Calculated properties

r2SCAN gives monoclinic Cs₂SiTe₃ (C2/m, monoclinic) a formation energy per atom of -0.86 eV/atom.

In the lab, PbClF (P4/nmm) shows a formation enthalpy of -534.7 kJ/mol (298 K). HSE06+D3 predicts that matlockite lead fluorochloride has a formation energy per atom of -1.91 eV/atom.

r2SCAN gives rhombohedral Li₄Be₂CO₂ (R3̄m, rhombohedral) a formation energy per atom of -1.27 eV/atom.

r2SCAN predicts that tetragonal ErNi₂Ge₂ (I4/mmm, tetragonal) has a formation energy per atom of -0.70 eV/atom.

r2SCAN predicts that tetragonal Zr₂Ru₂PtGe₂ (P4̄m2, tetragonal) has a formation energy per atom of -0.72 eV/atom.

r2SCAN+rVV10 predicts that orthorhombic Ag₂SiSe₃ (Cmc2₁, orthorhombic) has a formation energy per atom of -0.29 eV/atom.

r2SCAN gives monoclinic Tb₂W₂C₃ (C2/m, monoclinic) a formation energy per atom of -0.42 eV/atom.

r2SCAN gives tetragonal BaMg₂Si₂ (I4/mmm, tetragonal) a formation energy per atom of -0.40 eV/atom.

r2SCAN+rVV10 predicts that rhombohedral BiSbTe₃ (R3m, rhombohedral) has a formation energy per atom of -0.20 eV/atom.

Experiment gives ThNi5 (P6/mmm) a formation enthalpy of -208.8 kJ/mol (high-temperature direct synthesis calorimetry). PBE predicts that ThNi5 (P6/mmm) has a formation energy per atom of -0.41 eV/atom.

r2SCAN predicts that KLiO (Cmce) has a formation energy per atom of -1.37 eV/atom.

HSE06+D3 gives orthorhombic ordered ScOI₀.₅Cl₀.₅ (Pmmn, orthorhombic) a formation energy per atom of -2.98 eV/atom.